Calculated properties

Formula; Symmetry; expt.; Method; Remark; Result
orthorhombic Ba₂CuF₆; Cmce; -; PBE; -; "highest magnetic moment on any atom 0.70 μ_B; saturation magnetization 0.08 T; E(lowest non-FM order) − E(FM) 0.0 meV per magnetic atom"
Be5NiN3; P-6m2; -; r2SCAN; -; "highest magnetic moment on any atom 0.24 μ_B; saturation magnetization 0.03 T; spin polarization ratio at the Fermi energy (absolute value) 33 %; E(lowest non-FM order) − E(FM) 8.3 meV per magnetic atom"
lepidocrocite (FeO₂H); Cmcm; "FeO2H (Pnma): ordered moment = 3.8 μB (powder, for Fe, quoted from Bocquet and Kennedy); FeO2H (goethite, Pnma): saturation magnetisation = 0.0025 T (weak parasitic ferromagnetism, approximate)"; r2SCAN+U; -; "highest magnetic moment on any atom 3.96 μ_B; saturation magnetization 0.00 T; E(lowest non-FM order) − E(FM) -110 meV per magnetic atom"
CoBeB; Cmcm; -; r2SCAN; -; "highest magnetic moment on any atom 0.43 μ_B; spin polarization ratio at the Fermi energy (absolute value) 0.0 %"
monoclinic AgTaCl₇; C2/m; -; r2SCAN+rVV10; the magnetic order is undecided; "highest magnetic moment on any atom 0.38 μ_B; saturation magnetization 0.05 T; E(lowest non-FM order) − E(FM) 0.0 meV per magnetic atom"
tetragonal Li₂Mn₃O₄; P4̄; -; r2SCAN; -; "highest magnetic moment on any atom 4.05 μ_B; saturation magnetization 0.00 T; E(lowest non-FM order) − E(FM) -216 meV per magnetic atom"
orthorhombic VO₂; Imma; -; r2SCAN; -; "highest magnetic moment on any atom 0.86 μ_B; saturation magnetization 0.36 T; spin polarization ratio at the Fermi energy (absolute value) 100 %; E(lowest non-FM order) − E(FM) 42.9 meV per magnetic atom"
orthorhombic EuSbO₂I; Cmcm; -; r2SCAN; -; "highest magnetic moment on any atom 6.75 μ_B; saturation magnetization 0.75 T; E(lowest non-FM order) − E(FM) 2 meV per magnetic atom"
AgCrF3; C2/c; -; r2SCAN+U; -; "highest magnetic moment on any atom 3.08 μ_B; saturation magnetization 0.00 T; E(lowest non-FM order) − E(FM) -11 meV per magnetic atom"
orthorhombic Cr₅O₆; Cmmm; -; r2SCAN+U; -; "highest magnetic moment on any atom 2.97 μ_B; saturation magnetization 0.00 T; spin polarization ratio at the Fermi energy (absolute value) 0.0 %; E(lowest non-FM order) − E(FM) -117 meV per magnetic atom"
rhombohedral La₂CuCrO₆; R3̄; -; r2SCAN+rVV10; -; "highest magnetic moment on any atom 1.97 μ_B; saturation magnetization 0.10 T; E(lowest non-FM order) − E(FM) -41.9 meV per magnetic atom"
monoclinic AgNiF₄; P2₁/c; -; HSE06; -; "highest magnetic moment on any atom 1.74 μ_B; saturation magnetization 0.00 T; E(lowest non-FM order) − E(FM) -8 meV per magnetic atom"
hexagonal LiOs₂B; P6₃/mmc; -; r2SCAN; -; "highest magnetic moment on any atom 0.22 μ_B; saturation magnetization 0.15 T; spin polarization ratio at the Fermi energy (absolute value) 22 %; E(lowest non-FM order) − E(FM) 1 meV per magnetic atom"
orthorhombic TaV₂Co₃Sb₃; Imm2; -; PBE; -; "highest magnetic moment on any atom 1.45 μ_B; saturation magnetization 0.23 T; spin polarization ratio at the Fermi energy (absolute value) 100 %; E(lowest non-FM order) − E(FM) 36 meV per magnetic atom"
rhombohedral Fe₈N₇; R3̄m; -; r2SCAN; -; "highest magnetic moment on any atom 3.14 μ_B; saturation magnetization 0.00 T; spin polarization ratio at the Fermi energy (absolute value) 0.0 %"
tetragonal U(BH₄)₄; I422; -; r2SCAN+rVV10; the magnetic order is undecided; "highest magnetic moment on any atom 1.73 μ_B; saturation magnetization 0.16 T; spin polarization ratio at the Fermi energy (absolute value) 100 %"
MnFeRu6; Cmcm; -; PBEsol; -; "highest magnetic moment on any atom 1.92 μ_B; saturation magnetization 0.00 T; spin polarization ratio at the Fermi energy (absolute value) 0.0 %; E(lowest non-FM order) − E(FM) -39 meV per magnetic atom"
hexagonal Na₄CrSe₂Br₃; P6₃/mmc; -; r2SCAN+rVV10; the magnetic order is undecided; "highest magnetic moment on any atom 3.06 μ_B; saturation magnetization 0.15 T; E(lowest non-FM order) − E(FM) 0.0 meV per magnetic atom"
trigonal NiMn₃S₆; P3̄1c; -; r2SCAN; -; "highest magnetic moment on any atom 3.70 μ_B; saturation magnetization 0.61 T; spin polarization ratio at the Fermi energy (absolute value) 100 %; E(lowest non-FM order) − E(FM) 56 meV per magnetic atom"
cubic GdPd₃S₄; Pm3̄n; -; r2SCAN; -; "highest magnetic moment on any atom 6.96 μ_B; saturation magnetization 0.53 T; spin polarization ratio at the Fermi energy (absolute value) 12 %; E(lowest non-FM order) − E(FM) 1 meV per magnetic atom"
cubic NbVRuAl; F4̄3m; -; PBE; -; "highest magnetic moment on any atom 2.07 μ_B; saturation magnetization 0.55 T; spin polarization ratio at the Fermi energy (absolute value) 16 %; E(lowest non-FM order) − E(FM) 27 meV per magnetic atom"
cubic Mg₂ReH₆; Fm3̄m; -; r2SCAN; -; "highest magnetic moment on any atom 0.33 μ_B; saturation magnetization 0.15 T; spin polarization ratio at the Fermi energy (absolute value) 100 %; E(lowest non-FM order) − E(FM) 35 meV per magnetic atom"
orthorhombic AgF₂; -; ordered moment = 0.7 μB (powder, for Ag, neutron diffraction); r2SCAN+rVV10; -; "highest magnetic moment on any atom 0.48 μ_B; saturation magnetization 0.00 T; E(lowest non-FM order) − E(FM) -46 meV per magnetic atom"
rhombohedral KNiAsO₄; R3̄; ordered moment = 1.8 μB (for Ni, neutron powder diffraction); r2SCAN+U; -; "highest magnetic moment on any atom 1.71 μ_B; saturation magnetization 0.00 T; E(lowest non-FM order) − E(FM) -3 meV per magnetic atom"
SrLaNiO4; I4mm; -; r2SCAN+rVV10; the magnetic order is undecided; "highest magnetic moment on any atom 0.98 μ_B; saturation magnetization 0.00 T; spin polarization ratio at the Fermi energy (absolute value) 0.0 %; E(lowest non-FM order) − E(FM) -1 meV per magnetic atom"
orthorhombic TaVN₃; Pnma; -; r2SCAN; -; "highest magnetic moment on any atom 0.52 μ_B; saturation magnetization 0.00 T; spin polarization ratio at the Fermi energy (absolute value) 0.0 %; E(lowest non-FM order) − E(FM) -10 meV per magnetic atom"
Sr2La2Ni2O7; C2/m; -; r2SCAN+U; -; "highest magnetic moment on any atom 1.52 μ_B; saturation magnetization 0.00 T; E(lowest non-FM order) − E(FM) -104 meV per magnetic atom"
double perovskite Ca₂MnReO₆; -; ordered moment = 4.35 μB (monoclinic double perovskite, for Mn, 2 K, neutron powder diffraction); r2SCAN+U; the magnetic order is undecided; "highest magnetic moment on any atom 4.10 μ_B; saturation magnetization 0.39 T; spin polarization ratio at the Fermi energy (absolute value) 100 %; E(lowest non-FM order) − E(FM) 2 meV per magnetic atom"
orthorhombic Fe(OH)Cl; Pmc2₁; -; PBE; -; "highest magnetic moment on any atom 3.37 μ_B; saturation magnetization 0.00 T; E(lowest non-FM order) − E(FM) -8 meV per magnetic atom"
KZnGe; P63/mmc; -; r2SCAN; -; "highest magnetic moment on any atom 0.10 μ_B; saturation magnetization 0.05 T; spin polarization ratio at the Fermi energy (absolute value) 40 %; E(lowest non-FM order) − E(FM) 16.8 meV per magnetic atom"
orthorhombic VFeCo₂As₂; Pmn2₁; -; r2SCAN; -; "highest magnetic moment on any atom 3.02 μ_B; saturation magnetization 0.00 T; spin polarization ratio at the Fermi energy (absolute value) 0.0 %; E(lowest non-FM order) − E(FM) -12 meV per magnetic atom"
double perovskite Cs₂AgCrBr₆; -; -; r2SCAN+U; -; "highest magnetic moment on any atom 3.00 μ_B; saturation magnetization 0.00 T; E(lowest non-FM order) − E(FM) -8 meV per magnetic atom"